Calculated properties

Crystal, Symmetry, Case, Functional, Bulk modulus B [GPa], measured
AlGaBAs3, P3m1, -, PET-OMat-S (machine-learned potential), 75, -
GaSb, -, -2.4% biaxial strain in the (001) plane, PBEsol, 59, unstrained GaSb (F-43m): bulk modulus = 57 GPa
ordered SrTe0.75S0.25, Pm-3m, -, PET-OMAD-S (machine-learned potential), 42, -
Li2O, Fm-3m, -, LDA, 94, "bulk modulus = 82 GPa (300 K, from elastic constants by inelastic neutron scattering)"
LiMg, P-6m2, -, PET-OMAD-S (machine-learned potential), 24, -
MoNb, Pm-3m, 1 + 1 superlattice, MACE-MPA-0 (machine-learned potential), 254, -
Hf2CB, R-3m, -, MACE-MPA-0 (machine-learned potential), 208, -
delta′-NbN, -, -, PBEsol, 342, "NbN (hexagonal epsilon-NbN, P63/mmc): bulk modulus = 373.3 GPa (ceramic, 300 K, ultrasonic interferometry)"
Li8SeS3, Pm-3m, -, PET-OMAD-S (machine-learned potential), 39, -
fluorite-type PbF2, -, at 15 GPa, PET-OMAD-S (machine-learned potential), 141, "PbF2 (fluorite, Fm-3m) at ambient pressure: bulk modulus = 61.07 GPa (single crystal, from stiffness constants)"
LiMgAs, F-43m, -, PBEsol, 49, -
La4P3Se, Pm-3m, -, PET-OMAD-S (machine-learned potential), 64, -
cubic BaCl2, Fm-3m, -, PBEsol, 34, BaCl2 (Pnma): bulk modulus = 47.2 GPa
VLuS4, I41/amd, -, PBEsol, 65, -
ZnO, F-43m, at 3 GPa, PBEsol, 160, ZnO (P63mc) at ambient pressure: bulk modulus = 143 GPa
Al3SbAs2, I-4m2, -, PET-OMAD-S (machine-learned potential), 60, -